Simulation summary

## ReO3-type tungstic oxide
DFT (PBE) results
remark: without LO-TO splitting
maximum zone-center phonon frequency (no LO-TO splitting): 569 cm-1

## Sn2Si4C3Ge3 (No. 156), at 4 GPa
rev-vdW-DF2 results
volume change: -4.742 %

## ordered Si1.5Sn0.5C (No. 156)
DFT-LDA results
remark: doubtful: it includes the strain energy of another functional's geometry
formation energy from the elements: 0.16 eV/atom

## hexagonal YAlO3 (P63/mmc)
DFT (PBE) results
volume per atom: 12.0 Å^3/atom
lab value: volume = 12.34 Å³/atom (diffraction)